Relaxed structures from a DFT study of Au on La's site in La2O3 (P-3m1)

They can include metastable forms and reference structures, such as a clean host or a free molecule. Learned potentials proposed many of the starting structures, and made any amorphous part.

A periodic cell (1 Au, 23 La and 36 O atoms, charge +3, atomic moments summing to 0.9 μB), relaxed in DD-RSH-CAM:
60
Lattice="7.8705 0 -6.1266 -3.9353 6.8161 -6.1266 3.9353 6.8161 6.1266" pbc="T T T"
O 3.909 9.03 -8.583
O 1.839 5.862 -8.52
O 5.833 5.666 -8.295
La 3.831 4.588 -7.693
La 5.884 7.876 -7.619
La 1.959 7.939 -7.463
O 5.489 3.565 -6.183
O 3.86 6.946 -6.159
O 1.986 10.166 -6.158
O 0.125 6.901 -6.113
O 7.644 6.923 -6.118
O 5.744 10.213 -6.123
O 2.042 3.539 -6.006
O 7.168 0.687 -5.419
La 3.839 2.445 -4.697
La 5.753 12.285 -4.699
La 5.859 5.67 -4.608
La 0.1 9.042 -4.571
La 7.774 9.046 -4.613
La -1.989 5.56 -4.55
La 1.902 5.636 -4.458
La 3.897 9.045 -4.522
Au 8.762 2.72 -4.172
O 7.873 4.492 -4.1
O -1.944 7.897 -4.049
O 7.797 11.334 -4.031
O 5.823 7.918 -3.855
O 3.844 11.316 -3.919
O -0.074 4.504 -3.834
O 3.918 4.648 -3.82
O 2.008 7.889 -3.817
O 4.02 2.289 -2.233
O -0.013 9.024 -2.183
O 7.778 9.116 -2.21
O -0.041 2.218 -2.134
O 5.982 5.694 -2.108
O 9.793 5.699 -2.117
O 3.887 9.12 -2.052
O 1.926 12.599 -2.125
O 1.854 5.585 -1.96
La 2.024 1.22 -1.557
La 7.858 4.463 -1.559
La 9.687 8.04 -1.551
La 0.016 11.252 -1.583
La 4.018 4.584 -1.486
La 1.937 7.908 -1.451
La 5.841 7.96 -1.507
La 3.879 11.422 -1.522
La -0.138 4.482 -1.389
O -0.044 13.507 -0.087
O 3.981 6.708 0.03
O 1.901 10.349 -0.003
O 7.978 6.953 0.223
O 1.912 3.278 0.308
La 2.057 5.712 1.564
La 5.9 5.768 1.55
La 3.9 9.098 1.579
O 3.989 4.517 2.198
O 1.906 7.943 2.151
O 5.886 8.04 2.189

A periodic cell (1 Au, 23 La and 36 O atoms, charge +2), relaxed in DD-RSH-CAM:
60
Lattice="7.8705 0 -6.1266 -3.9353 6.8161 -6.1266 3.9353 6.8161 6.1266" pbc="T T T"
O 3.914 9.03 -8.583
O 1.841 5.871 -8.515
O 5.825 5.695 -8.294
La 3.835 4.571 -7.704
La 5.893 7.905 -7.612
La 1.967 7.941 -7.468
O 5.447 3.655 -6.211
O 0.147 6.887 -6.094
O 7.648 6.923 -6.115
O 3.856 6.951 -6.149
O 1.988 10.158 -6.139
O 5.745 10.217 -6.134
O 2.043 3.541 -5.999
O 6.986 0.759 -5.437
La 3.82 2.46 -4.694
La 5.819 12.359 -4.728
La -2.039 5.604 -4.573
La 5.844 5.658 -4.63
La 7.824 9.019 -4.575
La 1.878 5.657 -4.46
La 0.115 9.062 -4.545
La 3.923 9.07 -4.515
Au 8.755 2.707 -4.19
O 7.873 4.487 -4.131
O -1.921 7.906 -4.039
O 7.802 11.314 -4.025
O 5.835 7.911 -3.852
O 3.855 11.327 -3.91
O -0.086 4.528 -3.838
O 3.89 4.631 -3.829
O 2.02 7.902 -3.805
O 4.014 2.284 -2.233
O 5.929 5.62 -2.181
O 9.763 5.649 -2.174
O 0.001 9.047 -2.163
O 7.806 9.085 -2.186
O -0.001 2.276 -2.116
O 1.944 12.594 -2.104
O 1.852 5.595 -1.96
O 3.902 9.12 -2.046
La 7.845 4.475 -1.558
La 1.987 1.206 -1.508
La 3.988 4.568 -1.489
La 5.874 7.909 -1.513
La 9.789 7.969 -1.461
La -0.003 11.309 -1.548
La 3.906 11.422 -1.526
La -0.155 4.515 -1.4
La 1.954 7.932 -1.432
O -0.077 13.48 -0.121
O 3.998 6.696 0.01
O 7.866 6.823 0.108
O 1.95 10.259 0.065
O 1.936 3.272 0.303
La 2.055 5.695 1.554
La 5.922 5.767 1.554
La 3.895 9.132 1.579
O 1.96 7.921 2.148
O 3.996 4.525 2.211
O 5.893 8.043 2.192

A periodic cell (1 Au, 23 La and 36 O atoms), relaxed in DD-RSH-CAM:
60
Lattice="7.8705 0 -6.1266 -3.9353 6.8161 -6.1266 3.9353 6.8161 6.1266" pbc="T T T"
O 4.027 9.129 -8.493
O 5.955 5.73 -8.351
O 1.998 5.74 -8.272
La 1.961 8.004 -7.803
La 3.956 4.552 -7.637
La 5.954 7.934 -7.624
O 5.657 3.571 -6.271
O 2.09 10.207 -6.201
O 5.898 10.194 -6.225
O 1.944 3.422 -6.121
O 0.055 6.707 -6.106
O 4.086 6.843 -6.135
La 3.894 2.321 -4.594
La -1.994 5.63 -4.642
La 1.901 5.667 -4.59
La 5.84 5.652 -4.637
La 0.109 9.097 -4.628
La 3.987 9.083 -4.615
La 7.88 9.095 -4.563
La 5.956 12.547 -4.612
Au 8.732 2.795 -4.169
O -1.96 7.985 -4.133
O 5.669 1.077 -3.988
O 7.821 4.531 -4.03
O 4.002 11.339 -4.005
O 0.015 4.513 -3.904
O 3.877 4.55 -3.907
O 5.941 7.924 -3.936
O 1.993 7.971 -3.938
O 7.878 11.366 -3.912
O 5.89 5.629 -2.207
O 9.824 5.713 -2.211
O 0.013 9.024 -2.23
O 3.967 9.113 -2.19
O 2.026 12.498 -2.246
O 0.007 2.248 -2.122
O 3.85 2.307 -2.052
O 1.945 5.631 -2.096
O 7.852 9.047 -2.138
La -0.019 11.367 -1.563
La 1.899 1.061 -1.471
La 3.959 4.598 -1.521
La 7.874 4.593 -1.471
La 1.99 7.945 -1.521
La 5.901 7.939 -1.528
La 3.999 11.381 -1.549
La -0.077 4.517 -1.444
La 9.839 7.991 -1.429
O 0.007 13.256 -0.161
O 3.906 6.83 -0.071
O 7.786 6.703 -0.043
O 0 6.829 0.001
O 1.966 10.222 0.088
O 1.796 3.396 0.26
La 5.974 5.715 1.517
La 1.992 5.788 1.533
La 3.931 9.117 1.548
O 3.948 4.586 2.079
O 5.884 7.984 2.187
O 1.962 7.999 2.255

A periodic cell (1 Au, 23 La and 36 O atoms, charge -1, atomic moments summing to 1 μB), relaxed in DD-RSH-CAM:
60
Lattice="7.8705 0 -6.1266 -3.9353 6.8161 -6.1266 3.9353 6.8161 6.1266" pbc="T T T"
O 1.965 5.651 -8.33
O 5.946 5.719 -8.327
O 3.946 9.044 -8.211
La 1.932 7.943 -7.786
La 5.952 7.954 -7.665
La 3.949 4.534 -7.642
O 5.654 3.563 -6.262
O 5.943 10.164 -6.178
O 0.063 6.711 -6.136
O 3.946 6.801 -6.036
La 3.967 9.059 -4.652
La 3.907 2.304 -4.593
La -1.981 5.643 -4.632
La 5.839 5.638 -4.619
La 1.931 5.708 -4.617
La 0.081 9.145 -4.646
La 7.875 9.091 -4.581
La 5.94 12.516 -4.63
Au 8.721 2.767 -4.182
O -1.909 7.923 -4.068
O 5.686 1.047 -3.989
O 7.859 4.609 -3.97
O 3.993 11.328 -4.032
O 0.022 4.517 -3.916
O 3.872 4.535 -3.911
O 5.942 7.918 -3.944
O 1.984 8.005 -3.946
O 7.878 11.36 -3.924
O 2.04 12.507 -2.269
O 5.882 5.623 -2.2
O 1.91 5.717 -2.18
O 0.01 9.048 -2.223
O 3.976 9.104 -2.211
O 0.024 2.292 -2.096
O 3.873 2.296 -2.101
O 9.789 5.723 -2.141
O 7.856 9.045 -2.141
La -0.009 11.386 -1.557
La 3.977 11.36 -1.567
La 1.922 1.098 -1.466
La -0.035 4.546 -1.463
La 3.891 4.569 -1.512
La 7.85 4.561 -1.498
La 5.901 7.925 -1.534
La 1.983 7.972 -1.541
La 9.849 8.008 -1.428
O 0.095 13.29 -0.185
O 3.898 6.832 -0.072
O 5.899 3.417 0.01
O 2.081 3.455 0.005
O 7.772 6.72 -0.04
O 0.01 6.83 0.004
O 5.883 10.231 -0.005
O 1.967 10.216 0.07
La 5.963 5.707 1.5
La 3.943 9.13 1.548
La 1.982 5.778 1.555
O 3.937 4.617 2.119
O 5.88 7.996 2.185
O 1.98 8.013 2.276

A periodic cell (1 Au, 23 La and 36 O atoms, charge -3, atomic moments summing to 0.7 μB), relaxed in DD-RSH-CAM:
60
Lattice="7.8705 0 -6.1266 -3.9353 6.8161 -6.1266 3.9353 6.8161 6.1266" pbc="T T T"
O 1.959 5.625 -8.33
O 6.009 5.637 -8.228
La 1.91 7.89 -7.681
La 6.011 7.936 -7.652
La 3.946 4.531 -7.614
O 3.937 9.046 -7.461
O 5.449 3.412 -6.239
O 0.005 6.8 -6.228
O 6.209 10.258 -6.092
O 3.911 6.539 -6.017
Au 7.894 2.256 -5.075
La 3.936 9.094 -4.799
La 3.962 2.266 -4.576
La 5.854 5.625 -4.634
La -1.922 5.714 -4.558
La 1.988 5.678 -4.623
La 7.853 9.102 -4.64
La -0.025 9.208 -4.604
La 6.03 12.506 -4.603
O 5.851 7.937 -4.122
O 4.008 11.336 -4.075
O 1.973 8 -4.041
O 0.059 4.504 -3.922
O 3.882 4.515 -3.895
O 7.855 4.652 -3.877
O 7.944 11.358 -3.875
O 5.795 1.049 -3.832
O -1.735 7.892 -3.814
O 3.961 9.094 -2.268
O 7.803 9.066 -2.259
O 2.047 12.522 -2.287
O -0.013 2.216 -2.203
O 1.92 5.746 -2.207
O 5.895 5.75 -2.227
O 3.912 2.287 -2.099
O 9.78 5.729 -2.077
O 0.09 9.128 -2.132
La 7.831 4.58 -1.568
La 2.018 7.993 -1.572
La 5.886 7.983 -1.57
La 3.946 11.338 -1.585
La 1.959 1.117 -1.477
La 0.079 4.5 -1.488
La 3.926 4.578 -1.494
La 9.774 8.037 -1.488
La 0.02 11.408 -1.505
O 2.271 3.693 -0.109
O 0.014 6.815 -0.016
O 4.005 6.949 -0.023
O 7.795 6.935 -0.019
O 2.114 10.21 -0.02
O 5.872 10.223 -0.023
O 0.228 13.211 -0.028
O 5.745 3.667 0.101
La 5.921 5.721 1.487
La 3.934 9.075 1.514
La 1.896 5.676 1.556
O 3.874 4.635 2.21
O 1.931 7.937 2.194
O 5.901 8.015 2.209

A periodic cell (1 Au, 23 La and 36 O atoms, charge -4), relaxed in DD-RSH-CAM:
60
Lattice="7.8705 0 -6.1266 -3.9353 6.8161 -6.1266 3.9353 6.8161 6.1266" pbc="T T T"
O 1.928 5.616 -8.336
O 5.863 5.6 -8.103
La 1.943 7.862 -7.685
La 6.121 7.877 -7.714
La 3.853 4.464 -7.607
O 3.983 9.098 -7.368
O -0.066 6.692 -6.322
O 5.431 3.359 -6.212
O 3.69 6.443 -6.037
O 6.248 10.365 -5.986
La 3.978 9.175 -4.868
La 5.701 5.6 -4.681
La 7.852 9.135 -4.651
La 1.835 5.791 -4.609
La -0.009 9.162 -4.6
La 6.014 12.524 -4.607
La 3.939 2.271 -4.55
La -1.836 5.686 -4.52
Au 8.671 1.79 -4.342
O 5.837 7.916 -4.188
O 2.037 8.15 -4.173
O 3.969 11.365 -4.06
O 0.006 4.384 -3.966
O 7.735 4.748 -4.009
O 3.825 4.486 -3.906
O 7.947 11.41 -3.901
O 5.78 1.084 -3.82
O -0.354 7.083 -3.447
O 5.804 5.72 -2.296
O 1.996 5.76 -2.276
O 7.745 9.015 -2.311
O 3.909 9.059 -2.314
O 9.689 5.652 -2.195
O 0.011 9.277 -2.198
O 1.943 12.531 -2.236
O -0.073 2.266 -2.076
O 3.888 2.268 -2.044
La 7.743 4.593 -1.671
La 1.891 7.994 -1.699
La 0.069 4.582 -1.55
La 5.815 7.966 -1.609
La 3.889 11.315 -1.593
La 1.892 1.12 -1.482
La 3.878 4.57 -1.491
La 9.763 7.976 -1.474
La -0.084 11.479 -1.532
O 2.047 3.819 -0.171
O 11.634 6.584 -0.227
O 0.082 6.956 -0.207
O 7.726 6.823 -0.103
O 5.796 10.102 -0.123
O 3.996 6.926 -0.028
O 2.106 10.217 -0.003
O 5.72 3.691 0.091
La 1.847 5.654 1.506
La 5.879 5.706 1.482
La 3.891 9.017 1.487
O 3.849 4.639 2.163
O 1.924 7.932 2.205
O 5.878 8.011 2.233

A periodic cell (1 Au, 23 La and 36 O atoms, charge +1, atomic moments summing to 0.8 μB), relaxed in DD-RSH-CAM with forces of up to 0.10 eV/Å left:
60
Lattice="7.8705 0 -6.1266 -3.9353 6.8161 -6.1266 3.9353 6.8161 6.1266" pbc="T T T"
O 4.032 9.117 -8.497
O 2.019 5.733 -8.257
O 5.965 5.697 -8.329
La 1.964 8.027 -7.791
La 3.896 4.621 -7.681
La 5.971 7.933 -7.611
O 5.699 3.518 -6.228
O 2.106 10.205 -6.224
O 5.902 10.196 -6.216
O 1.962 3.426 -6.119
O 0.063 6.7 -6.097
O 4.088 6.827 -6.128
O 7.863 6.828 -6.128
La -1.951 5.624 -4.62
La 1.946 5.678 -4.605
La 5.872 5.762 -4.586
La 0.117 9.079 -4.625
La 3.993 9.11 -4.599
La 7.902 9.124 -4.564
La 5.933 12.593 -4.631
La 3.834 2.304 -4.525
Au 8.737 2.769 -4.17
O 7.795 4.495 -4.074
O -1.945 7.956 -4.103
O 5.662 1.11 -3.975
O 3.997 11.36 -3.976
O 0.042 4.516 -3.913
O 3.925 4.575 -3.897
O 2.011 7.968 -3.929
O 5.959 7.957 -3.917
O 7.871 11.412 -3.92
O 9.804 5.622 -2.304
O -0.021 2.231 -2.151
O 5.92 5.674 -2.187
O 0.017 9.017 -2.233
O 3.977 9.123 -2.179
O 1.972 12.489 -2.174
O 3.848 2.309 -2.05
O 1.963 5.631 -2.093
O 7.896 9.114 -2.104
La -0.039 11.349 -1.567
La 0.018 4.537 -1.512
La 4.006 4.613 -1.519
La 7.871 4.564 -1.478
La 9.856 7.845 -1.501
La 2.008 7.957 -1.52
La 5.931 7.977 -1.493
La 3.975 11.388 -1.531
La 1.867 1.071 -1.438
O -0.138 13.352 -0.242
O 3.926 6.832 -0.075
O 7.813 6.694 -0.043
O 1.972 10.224 0.11
O 1.795 3.376 0.254
La 1.992 5.737 1.476
La 5.964 5.703 1.544
La 3.916 9.094 1.539
O 3.966 4.563 2.071
O 1.937 7.936 2.203
O 5.87 7.965 2.203

A periodic cell (24 La and 36 O atoms), relaxed in DD-RSH-CAM:
60
Lattice="7.8705 0 -6.1266 -3.9353 6.8161 -6.1266 3.9353 6.8161 6.1266" pbc="T T T"
O 2.002 5.636 -8.311
O 5.943 5.681 -8.288
O 4.031 9.046 -8.333
La 2.019 7.935 -7.661
La 5.99 7.947 -7.652
La 3.957 4.52 -7.646
O 0.018 6.809 -6.207
O 2.095 10.215 -6.217
O 5.969 3.304 -6.124
O 3.936 6.81 -6.051
O 5.975 10.117 -6.117
La 3.991 2.243 -4.615
La 7.941 2.267 -4.612
La -1.929 5.656 -4.607
La 2.003 5.668 -4.596
La 5.925 5.671 -4.603
La 0.033 9.088 -4.598
La 3.981 9.056 -4.625
La 7.883 9.059 -4.601
La 5.947 12.463 -4.598
O 3.948 4.517 -3.972
O -1.885 7.926 -3.99
O 4 11.33 -4.015
O 5.979 1.095 -3.943
O 0.06 4.523 -3.927
O 7.889 4.566 -3.934
O 5.961 7.911 -3.931
O 1.978 7.971 -3.934
O 7.905 11.341 -3.915
O 2.038 12.509 -2.268
O 0.015 2.225 -2.168
O 4.003 2.288 -2.189
O 5.921 5.632 -2.181
O 9.899 5.684 -2.173
O 3.994 9.096 -2.211
O 1.995 5.644 -2.128
O 0.064 9.104 -2.14
O 7.893 9.051 -2.143
La 2.021 1.104 -1.525
La 0.028 4.515 -1.521
La 3.976 4.52 -1.542
La 7.896 4.497 -1.528
La 5.916 7.934 -1.513
La 9.868 7.947 -1.543
La 2.028 7.955 -1.515
La 3.975 11.345 -1.538
La 0.075 11.376 -1.543
O 0.003 6.816 0.004
O 4.006 6.917 -0.015
O 2.091 10.236 -0.015
O 5.913 10.225 -0.012
O 0.188 13.523 -0.009
O 1.972 3.402 0.08
O 7.878 6.81 0.078
La 1.997 5.662 1.521
La 5.977 5.71 1.493
La 3.973 9.081 1.514
O 1.99 7.925 2.142
O 3.994 4.534 2.155
O 5.94 7.997 2.189

A periodic cell (1 Au, 23 La and 36 O atoms, charge -2), relaxed in HSE06:
60
Lattice="7.8705 0 -6.1266 -3.9353 6.8161 -6.1266 3.9353 6.8161 6.1266" pbc="T T T"
O 1.953 5.617 -8.324
O 5.952 5.709 -8.287
La 1.926 7.873 -7.706
La 5.961 7.938 -7.655
La 3.96 4.482 -7.633
O 3.909 9.068 -7.309
O 5.608 3.425 -6.276
O -0.015 6.774 -6.154
O 6.208 10.298 -6.09
O 3.91 6.468 -6.045
La 3.93 9.08 -4.789
La 5.787 5.603 -4.655
La 1.951 5.651 -4.66
La 0.015 9.176 -4.681
La 3.988 2.203 -4.583
La -1.971 5.657 -4.628
La 7.868 9.077 -4.645
La 6.007 12.49 -4.629
Au 8.645 2.721 -4.072
O 5.854 7.921 -4.087
O 1.966 7.98 -4.114
O 3.971 11.326 -4.101
O 7.782 4.533 -3.987
O -2.001 7.906 -3.997
O 5.834 1.043 -3.893
O -0.02 4.494 -3.946
O 3.877 4.454 -3.921
O 7.944 11.333 -3.914
O 1.912 5.742 -2.263
O 0.01 9.048 -2.275
O 3.916 9.067 -2.268
O 5.893 5.691 -2.225
O 9.75 5.7 -2.193
O 7.831 8.991 -2.236
O 2.027 12.483 -2.238
O 3.932 2.21 -2.141
O -0.007 2.252 -2.127
La 5.866 7.947 -1.583
La 1.966 7.962 -1.6
La 3.938 11.308 -1.593
La 1.938 1.109 -1.476
La 0.034 4.513 -1.489
La 3.886 4.53 -1.524
La 7.821 4.603 -1.513
La 9.832 7.977 -1.467
La -0.02 11.374 -1.533
O 2.133 3.609 -0.244
O 7.837 6.795 -0.059
O 5.801 10.159 -0.06
O 0.056 13.319 -0.149
O 0.026 6.85 -0.044
O 3.89 6.864 -0.031
O 1.993 10.182 -0.046
O 5.64 3.619 0.08
La 1.946 5.713 1.513
La 5.899 5.676 1.492
La 3.942 9.065 1.503
O 3.888 4.611 2.177
O 1.99 7.946 2.193
O 5.889 7.957 2.193

A periodic cell (1 Au, 23 La and 36 O atoms, charge -2), relaxed in DD-RSH-CAM:
60
Lattice="7.8705 0 -6.1266 -3.9353 6.8161 -6.1266 3.9353 6.8161 6.1266" pbc="T T T"
O 1.966 5.599 -8.325
O 5.971 5.714 -8.303
La 1.916 7.855 -7.729
La 3.953 4.475 -7.641
La 5.945 7.952 -7.621
O 3.872 9.105 -7.274
O 5.599 3.404 -6.345
O -0.006 6.814 -6.225
O 6.233 10.257 -6.103
O 3.919 6.513 -6.04
La 3.891 9.072 -4.786
La 5.796 5.632 -4.671
La 3.978 2.233 -4.593
La -1.966 5.663 -4.613
La 1.96 5.674 -4.643
La 7.846 9.067 -4.635
La -0.013 9.195 -4.649
La 5.993 12.46 -4.62
Au 8.625 2.709 -4.057
O 1.913 7.949 -4.07
O 5.835 7.923 -4.134
O 4.001 11.308 -4.058
O 7.788 4.528 -4.014
O 5.762 0.981 -3.916
O 0.037 4.502 -3.932
O 3.862 4.492 -3.94
O -2.013 7.902 -3.936
O 7.957 11.321 -3.876
O 5.871 5.701 -2.284
O 3.905 9.03 -2.298
O 7.796 8.96 -2.251
O 2.044 12.506 -2.283
O -0.011 2.221 -2.163
O 3.994 2.279 -2.184
O 1.9 5.733 -2.221
O 0.005 9.041 -2.228
O 9.753 5.711 -2.127
La 5.832 7.948 -1.595
La 1.962 7.953 -1.589
La 3.938 11.298 -1.607
La 1.974 1.125 -1.503
La 0.028 4.503 -1.506
La 3.89 4.556 -1.525
La 7.793 4.619 -1.506
La 9.823 7.991 -1.485
La -0.012 11.399 -1.529
O 2.192 3.545 -0.236
O 3.927 6.844 -0.075
O 5.81 10.11 -0.109
O 0.147 13.326 -0.135
O 7.781 6.703 -0.029
O 0.006 6.822 -0.012
O 2.099 10.221 -0.02
O 5.691 3.672 0.142
La 1.93 5.71 1.53
La 5.917 5.696 1.496
La 3.94 9.082 1.502
O 3.838 4.621 2.203
O 1.97 7.929 2.176
O 5.904 8.016 2.195

A periodic cell (1 Au, 23 La and 36 O atoms, charge +3, atomic moments summing to 0.9 μB), relaxed in r2SCAN with forces of up to 0.40 eV/Å left:
60
Lattice="7.8705 0 -6.1266 -3.9353 6.8161 -6.1266 3.9353 6.8161 6.1266" pbc="T T T"
O 3.863 9.07 -8.609
O 1.869 5.842 -8.463
O 5.86 5.666 -8.326
La 3.84 4.582 -7.692
La 5.857 7.871 -7.615
La 1.979 7.942 -7.45
O 5.495 3.56 -6.216
O 3.893 6.895 -6.19
O 0.145 6.842 -6.095
O 7.688 6.864 -6.128
O 2.022 10.112 -6.149
O 5.731 10.208 -6.099
O 2.035 3.492 -6.024
O 7.154 0.773 -5.401
La 3.86 2.42 -4.691
La 5.766 12.331 -4.671
La -1.974 5.56 -4.582
La 5.835 5.666 -4.624
La 0.072 9.039 -4.568
La 7.777 9.042 -4.631
La 1.9 5.638 -4.479
La 3.884 9.059 -4.521
Au 8.74 2.74 -4.214
O 7.853 4.525 -4.114
O -2.013 7.87 -4.096
O 7.803 11.347 -4.032
O -0.045 4.517 -3.864
O 5.82 7.91 -3.905
O 3.83 11.336 -3.891
O 3.898 4.619 -3.828
O 1.96 7.894 -3.815
O 4.03 2.25 -2.235
O -0.062 9.04 -2.159
O 7.761 9.095 -2.221
O -0.025 2.256 -2.115
O 5.961 5.657 -2.102
O 9.824 5.704 -2.131
O 1.904 12.58 -2.074
O 3.906 9.11 -2.035
O 1.912 5.584 -1.948
La -0.003 11.267 -1.552
La 2.006 1.213 -1.517
La 7.872 4.496 -1.517
La 4 4.552 -1.466
La 5.844 7.954 -1.5
La 9.719 8.065 -1.531
La 3.892 11.416 -1.478
La -0.123 4.499 -1.357
La 1.928 7.918 -1.419
O -0.018 13.549 -0.054
O 1.916 10.289 -0.015
O 3.952 6.778 0.079
O 1.903 3.302 0.226
O 7.993 6.935 0.166
La 2.051 5.749 1.534
La 3.917 9.104 1.544
La 5.885 5.765 1.562
O 1.921 7.986 2.132
O 3.971 4.523 2.182
O 5.893 8.027 2.191

A periodic cell (1 Au, 23 La and 36 O atoms, charge +3, atomic moments summing to 0.9 μB), relaxed in r2SCAN with forces of up to 0.41 eV/Å left:
60
Lattice="7.8705 0 -6.1266 -3.9353 6.8161 -6.1266 3.9353 6.8161 6.1266" pbc="T T T"
O 3.873 6.929 -12.029
Au 3.904 8.12 -10.348
O 3.94 9.168 -8.612
O 5.933 5.689 -8.262
O 1.952 5.757 -8.292
La 3.859 4.608 -7.68
La 5.856 7.982 -7.659
La 1.918 8.031 -7.618
O 5.838 3.479 -6.165
O 2.057 10.209 -6.186
O 2.044 3.428 -6.127
O 0.124 6.936 -6.128
O 4.013 6.969 -6.115
O 5.773 10.223 -6.147
O 7.908 6.659 -5.952
O 6.967 3.651 -5.392
La 5.828 5.874 -4.67
La 3.837 2.342 -4.582
La -1.945 5.583 -4.595
La 1.98 5.773 -4.629
La 0.026 9.148 -4.622
La 7.952 9.062 -4.564
La 5.824 12.453 -4.568
La 3.942 9.131 -4.519
O 5.855 1.209 -4.103
O -1.982 7.985 -4.127
O 0.049 4.57 -3.99
O 3.961 4.613 -4.022
O 1.975 8.039 -3.909
O 5.943 8.048 -3.891
O 7.838 11.344 -3.948
O 3.893 11.383 -3.822
O 6.091 5.682 -2.337
O 3.944 2.309 -2.195
O 9.771 5.612 -2.225
O 2.033 5.77 -2.221
O -0.001 2.307 -2.112
O -0.044 9.049 -2.104
O 7.977 9.11 -2.066
O 3.971 9.096 -2.042
O 1.912 12.585 -1.954
La 4.017 4.6 -1.556
La 0.164 4.596 -1.532
La 9.89 7.888 -1.51
La 1.998 8 -1.498
La 5.976 7.959 -1.477
La -0.026 11.302 -1.473
La 1.984 1.256 -1.357
La 3.922 11.401 -1.421
La 7.853 4.542 -1.323
O 2.284 3.682 -0.1
O 7.816 6.68 0.032
O 3.97 6.724 0.107
O 1.931 10.23 0.077
La 2.127 5.677 1.443
La 3.961 9.101 1.546
La 5.904 5.752 1.65
O 2.032 7.927 2.198
O 4.01 4.536 2.292
O 5.905 8.001 2.261

A periodic cell (1 Au, 23 La and 36 O atoms, charge +1, atomic moments summing to 0.9 μB), relaxed in r2SCAN with forces of up to 0.12 eV/Å left:
60
Lattice="7.8705 0 -6.1266 -3.9353 6.8161 -6.1266 3.9353 6.8161 6.1266" pbc="T T T"
O 4.009 9.128 -8.546
O 2.016 5.706 -8.28
O 5.902 5.69 -8.328
La 3.911 4.562 -7.654
La 1.994 8.003 -7.728
La 5.943 7.936 -7.642
O 5.626 3.547 -6.244
O 4.017 6.921 -6.186
O 2.113 10.162 -6.19
O 5.86 10.163 -6.221
O 1.96 3.439 -6.098
O 0.055 6.756 -6.09
O 7.825 6.906 -6.126
La 0.121 9.048 -4.68
La -1.999 5.615 -4.65
La 1.914 5.657 -4.598
La 5.842 5.748 -4.614
La 3.971 9.108 -4.613
La 7.883 9.074 -4.597
La 5.95 12.561 -4.648
La 3.878 2.305 -4.527
Au 8.734 2.764 -4.226
O 7.792 4.511 -4.18
O -1.985 7.92 -4.147
O 3.986 11.384 -3.96
O 5.711 1.101 -3.937
O -0.014 4.53 -3.909
O 3.921 4.594 -3.899
O 2.022 7.914 -3.945
O 5.912 7.965 -3.915
O 7.852 11.342 -3.923
O 9.786 5.657 -2.291
O 0.012 9.023 -2.282
O 5.921 5.683 -2.179
O 7.889 9.085 -2.153
O 1.99 12.483 -2.188
O -0.035 2.27 -2.104
O 1.943 5.635 -2.055
O 3.945 9.109 -2.146
O 3.86 2.315 -2.017
La -0.018 11.332 -1.582
La -0.044 4.535 -1.465
La 3.979 4.597 -1.493
La 7.88 4.566 -1.495
La 9.838 7.901 -1.469
La 1.977 7.966 -1.515
La 5.921 7.978 -1.485
La 3.951 11.371 -1.515
La 1.875 1.083 -1.403
O -0.06 13.308 -0.189
O 7.867 6.765 -0.06
O 3.941 6.842 0.01
O 1.936 10.22 0.021
O 1.824 3.33 0.182
La 5.959 5.71 1.532
La 2.024 5.758 1.459
La 3.939 9.102 1.54
O 3.974 4.532 2.042
O 1.987 7.96 2.189
O 5.88 7.955 2.228
